Simulation summary

When WSO₆ (P4mm) is calculated with GGA-PBE, the lowest optical phonon at the zone centre (negative if imaginary) is -159.0 cm⁻¹. When AgCaP (P6̄2m) (ε_[0001] = +1.5%, uniaxial) is calculated with GGA-PBE, the volume is 20.3 Å³ per atom. Measurements on unstrained AgCaP (P-62m) find a volume of 19.93 Å³/atom (diffraction). We ran GGA-PBEsol on NbWSi4 (Amm2) and found that its density of states within about 0.2 eV of the Fermi level is 0.576 states/eV per atom. We ran HSE on Ba2HfPbO6 (P4/mmm) (at 2.5 GPa) and found that its calculated band gap is 1.71 eV. When Ti3VSi3Ge (Pm) (-1% biaxial strain in the (010) plane) is calculated with GGA-PBE, the density of states within about 0.2 eV of the Fermi level is 0.629 states/eV per atom. We ran GGA-PBEsol on lutetium tantalate (LuTaO₄) (P4̄m2) (remark: without LO-TO splitting) and found that its highest zone-center phonon frequency is 672 cm⁻¹. We ran SevenNet-l3i5 (machine-learned potential) on ordered Hg₀.₅Mg₀.₅S (P3m1) (ε_[0001] = +1%, uniaxial) and found that its energy relative to the unstrained cell is 0.471 meV/atom and its uniaxial stress, positive in tension is 0.606 GPa. When trigonal magnesium arsenide ((101̄0) plane strained biaxially by +2%) is calculated with GGA-PBEsol (remark: doubtful), the static dielectric constant is 27.1. When SbB₂P₃ (Cmcm) is calculated with LDA (remark: doubtful: it includes the strain energy of another functional's geometry), the formation energy is 0.31 eV per atom. We ran r²SCAN+D3(BJ) on ordered PtS₀.₂₅SeTe₀.₇₅ (Cm) and found that its formation energy is -0.41 eV per atom. When NiPtCoFe (Pmmm) (+1.6% (010) biaxial strain, out-of-plane dimension fixed) is calculated with GGA-PBEsol, the net magnetic moment is 1.40 μB per atom. In the lab, unstrained Fe0.25Co0.25Ni0.25Pt0.25 (alloy, Fm-3m) shows a saturation moment per atom of 1.456 μB (50 K, isothermal magnetization curve). We ran PET-OMAD-S (machine-learned potential) on ordered Sc₀.₅In₀.₅N (P3̄m1) and found that its lowest optical phonon at the zone centre (negative if imaginary) is 77.45 cm⁻¹. When In₂Ca₂O₅ (C2/c) is calculated with r²SCAN, the longitudinal speed of sound in a polycrystal is 5.937 km/s, the transverse speed of sound in a polycrystal is 3.122 km/s and the elastic Debye temperature is 434.5 K. We ran GGA-PBEsol on VNF (Cmmm) (remark: not the ground state) and found that its volume is 10.4 Å³ per atom. We ran GW (G0W0 from PBE) on indium fluoride (InF₃) (Pm3̄m) and found that its calculated band gap is 7.05 eV. Experiment gives InF3 (R-3c) a band gap of 8.2 eV. We ran GGA-PBE on ordered AgCl₀.₅Br₀.₅ (Amm2) (remark: doubtful: it relaxed to a cell whose proportions differ from the given one's by over 8%) and found that its formation energy is -0.39 eV per atom.